* wurtzite cadmium sulfide (space group P6₃mc), -0.8% equibiaxial strain in (0001): SevenNet-0 (machine-learned potential) atomic volume 26 Å³ per atom; vs measured: unstrained CdS (P63mc): volume = 25.12 Å³/atom (diffraction)
* orthorhombic BaSrTa₂O₆ (space group Amm2), uniaxial strain ε = +0.8% along [100]: PET-MAD-S 1.6 (machine-learned potential) atomic volume 13 Å³ per atom
* orthorhombic Fe₂CoPtNi₈ (space group Amm2), uniaxial strain ε = -3.6% along [001]: PET-OMat-S (machine-learned potential) atomic volume 11 Å³ per atom
* monoclinic Sc₂InAl₂N₅ (space group C2/m): r²SCAN atomic volume 10 Å³ per atom
* SrNi2Ge2 (space group I4/mmm): LDA atomic volume 17 Å³ per atom
* monoclinic PbSi₃C₂Ge₂ (space group Cm): PET-MAD-S 1.6 (machine-learned potential) atomic volume 18 Å³ per atom
* double perovskite Cs2AgInBr6 (space group Fm-3m), at 1.5 GPa: GGA-PBEsol atomic volume 31 Å³ per atom
* monoclinic Ta₃WC₄ (space group C2/m), -3% equibiaxial strain in (001): PET-OMAD-S (machine-learned potential) atomic volume 10 Å³ per atom
* AgCuPdIn (space group F-43m): r2SCAN+rVV10 atomic volume 16 Å³ per atom
* tetragonal Pb₂HfTiO₆ (space group P4/mmm): GGA-PBEsol atomic volume 13 Å³ per atom
* orthorhombic ordered Zr₀.₂₅Ti₀.₇₅O₂ (space group C222), +2.4% equibiaxial strain in (100): GFN1-xTB (tight binding) atomic volume 11 Å³ per atom
* hexagonal ordered AlSe₀.₅S₀.₅ (space group P6̄m2): rev-vdW-DF2 atomic volume 23 Å³ per atom
* orthorhombic Si₃GeSn₂ (space group Imm2), uniaxial strain ε = +1.6% along [001]: LDA atomic volume 24 Å³ per atom
* tetragonal ordered CdTe₀.₅Se₀.₅ (space group P4̄m2), -2.4% equibiaxial strain in (110): r²SCAN atomic volume 31 Å³ per atom
* tetragonal LiZn₂Tl (space group I4/mmm): SevenNet-l3i5 (machine-learned potential) atomic volume 18 Å³ per atom
* trigonal Hf₂S₂SeTe (space group P3m1): rev-vdW-DF2 atomic volume 24 Å³ per atom
* orthorhombic SnSi₁₁ (space group C222), +0.75% equibiaxial strain in (001): r²SCAN atomic volume 16 Å³ per atom
* LiNbO3-type manganese metastannate, -1% equibiaxial strain in (0001): SevenNet-l3i5 (machine-learned potential) atomic volume 12 Å³ per atom; vs measured: unstrained MnSnO3 (R-3): volume = 12.02 Å³/atom (diffraction)
* fcc Ir (space group Fm-3m), at 1.5 GPa: GFN1-xTB (tight binding) atomic volume 15 Å³ per atom; vs measured: Ir (Fm-3m) at ambient pressure: volume = 14.15 Å³/atom (diffraction)
* monoclinic Hf₃Zr₃Ti₂O₁₆ (space group C2), -1% equibiaxial strain in (010): GGA-PBE atomic volume 11 Å³ per atom
* rock-salt cesium iodide, -1.5% equibiaxial strain in (001): PBE+D3(BJ)+SOC atomic volume 55 Å³ per atom; vs measured: unstrained CsI (Pm-3m): volume = 47.62 Å³/atom (diffraction)
* trigonal InGaPAs (space group P3m1), +1% equibiaxial strain in (112̄0): PET-OMat-S+D3(BJ) (machine-learned potential) atomic volume 25 Å³ per atom
* tetragonal SnCdO₂ (space group P4mm): optB88-vdW atomic volume 17 Å³ per atom
* dhcp copper: EAM (force field) atomic volume 12 Å³ per atom; vs measured: Cu (Fm-3m): volume = 11.81 Å³/atom (diffraction)
* rhombohedral MgZnGe₂O₆ (space group R3): GGA-PBE atomic volume 10 Å³ per atom
* monoclinic TaTiV₂O₈ (space group Cm), -2% equibiaxial strain in (001): GGA-PBEsol atomic volume 12 Å³ per atom
* Ta (space group Fm-3m): PET-OMAD-S (machine-learned potential) atomic volume 18 Å³ per atom; vs measured: Ta (P-421m): volume = 18.34 Å³/atom (diffraction)
* tetragonal MoFeIn (space group I4mm): GGA-PBEsol atomic volume 15 Å³ per atom
* cubic RuNi₂Cd (space group Fm3̄m): PET-OMat-S (machine-learned potential) atomic volume 14 Å³ per atom
* monoclinic WTiRu₂O₈ (space group P2/m): r²SCAN atomic volume 11 Å³ per atom
* rhombohedral Ga₅NAs₄ (space group R3m): LDA atomic volume 20 Å³ per atom
* orthorhombic Ca₄Ni₄Ge₃ (space group Cmcm): GGA-PBE atomic volume 20 Å³ per atom